Simulation summary

LDA predicts that Mn3Si [Fm-3m] (+1% biaxial strain in the (001) plane) has a N(E) within ~0.2 eV of E_F of 1.207 states/eV per atom, an average Fermi velocity of 1.703 10⁵ m/s, a spin polarization near the Fermi level of 52.35 % and a maximum atom-resolved spin moment of 1.862 μB. In experiments on unstrained Mn3Si (Fm-3m), the ordered moment is 0.19 μB (single crystal, for Mn, single-crystal neutron diffraction).
HSE06 predicts that As2 Co1 La1 [#129] has a N(E) within ~0.2 eV of E_F of 0.357 states/eV per atom, a spin polarization near the Fermi level of 3.25 % and a maximum atom-resolved spin moment of 0.770 μB.
PBEsol predicts that Ag1 Au1 La2 Sn4 [#38] (using the La2AgAuGa4 cell parameters) has a N(E) within ~0.2 eV of E_F of 0.456 states/eV per atom.
LDA predicts that Ni5 Pu1 [#191] has a N(E) within ~0.2 eV of E_F of 2.391 states/eV per atom, a spin polarization near the Fermi level of 79.23 % and a maximum atom-resolved spin moment of 4.316 μB.
r2SCAN+rVV10 predicts that Pd1 S2 Se2 W1 [#164] has a N(E) within ~0.2 eV of E_F of 0.278 states/eV per atom.
LDA predicts that Ag1 Li8 [#139] has a N(E) within ~0.2 eV of E_F of 0.467 states/eV per atom.
r2SCAN gives ordered CoGe0.5Si0.5 [#51] (using the Pt2GeSi cell parameters) a N(E) within ~0.2 eV of E_F of 0.415 states/eV per atom, a spin polarization near the Fermi level of 8.65 % and a maximum atom-resolved spin moment of 1.229 μB.
r2SCAN gives Fe3 V1 [#221] (remark: doubtful) a N(E) within ~0.2 eV of E_F of 0.965 states/eV per atom, an average Fermi velocity of 2.228 10⁵ m/s, a spin polarization near the Fermi level of -93.04 % and a maximum atom-resolved spin moment of 2.377 μB.
rSCAN gives Cu2 Hg1 Pb1 Se1 Te3 [#8] a N(E) within ~0.2 eV of E_F of 0.241 states/eV per atom.
PBEsol predicts that Ga3 Ni1 Zr2 [#166] (using the Zr2AuGa3 cell parameters) has a N(E) within ~0.2 eV of E_F of 0.943 states/eV per atom.
vdW-DF2 predicts that S2 Ta1 Te2 Ti1 [#156] (using the ZrTaS2Te2 cell parameters) has a N(E) within ~0.2 eV of E_F of 0.948 states/eV per atom.
AM05 gives Fe6 Pd1 Pt1 [#225] a N(E) within ~0.2 eV of E_F of 1.064 states/eV per atom, a spin polarization near the Fermi level of -61.98 % and a maximum atom-resolved spin moment of 2.624 μB.
LAK predicts that InAl3PBi3 [Pmm2] has a N(E) within ~0.2 eV of E_F of 0.018 states/eV per atom.
SCAN+rVV10 gives Ni2 Y2 Zn1 [#71] (shear strain of +2.25% between the [100] and [010] directions) a N(E) within ~0.2 eV of E_F of 0.622 states/eV per atom.
OFR2 predicts that As2 Cu1 U1 [#129] has a N(E) within ~0.2 eV of E_F of 0.995 states/eV per atom, a spin polarization near the Fermi level of 73.66 % and a maximum atom-resolved spin moment of 2.100 μB.
r2SCAN gives Ag1 Cu7 [#187] (biaxially strained by +0.75% in the (10-10) plane) a N(E) within ~0.2 eV of E_F of 0.329 states/eV per atom, a strain-induced change in total energy of 0.742 meV atom⁻¹ and an avg. in-plane stress (+ = tension) of 1.322 GPa.